DFT results

TM run on zircon-type cerium(IV) orthosilicate (remark: doubtful: it includes the strain energy of another functional's geometry) finished: ΔHf = -3.2 eV per atom [experimental value: formation enthalpy -1972 kJ/mol (powder, 298 K, oxide melt solution calorimetry)]
SevenNet-l3i5 (machine-learned potential) run on Nb5WGa2 [P-4m2] finished: ΔHf = -0.2 eV per atom
r2SCAN meta-GGA run on MoTa3AsP3 [Amm2, No. 38] finished: ΔHf = -0.8 eV per atom
r2SCAN meta-GGA run on AlTaZrC [Imm2, No. 44] finished: ΔHf = -0.7 eV per atom
DFT (PBEsol) run on AuNb2 [P4/nmm, No. 129] finished: ΔHf = -0.1 eV per atom
DFT (PBEsol) run on BiAu2Mg [P4/mmm, No. 123] finished: ΔHf = -0.3 eV per atom
PET-OMAD-S (machine-learned potential) run on Sc3GeTe2 [Fddd] finished: ΔHf = -1.2 eV per atom
DFT (PBEsol) run on AlPdCoSc [F-43m, No. 216] finished: ΔHf = -0.7 eV per atom
PBEsol+D3 run on AlGaAu2Ba [I-4m2, No. 119] (remark: doubtful: it includes the strain energy of another functional's geometry) finished: ΔHf = -0.6 eV per atom
HSE06 hybrid DFT run on ordered Sr4Te2.5Se0.5 [C2/m, No. 12] (remark: doubtful: it includes the strain energy of another functional's geometry) finished: ΔHf = -1.7 eV per atom
rev-vdW-DF2 run on Nb5WMo4 [P4/mmm] (remark: doubtful: it includes the strain energy of another functional's geometry) finished: ΔHf = -0.1 eV per atom
r2SCAN meta-GGA run on Cs3RbK2Sb2 [P3m1] finished: ΔHf = -0.6 eV per atom
DFT (PBEsol) run on ZnRh [Pm-3m, No. 221] finished: ΔHf = -0.4 eV per atom
optB88-vdW run on V3C [Cmcm] (remark: doubtful: it includes the strain energy of another functional's geometry) finished: ΔHf = -0.4 eV per atom
PBEsol+D3 run on Zn3Cd2Se2Te3 [Cm, No. 8] (remark: doubtful: it includes the strain energy of another functional's geometry) finished: ΔHf = -0.3 eV per atom
SCAN run on Mg3V2O8 (magnesium orthovanadate) [Cmce, No. 64] (remark: doubtful: it includes the strain energy of another functional's geometry) finished: ΔHf = -2.9 eV per atom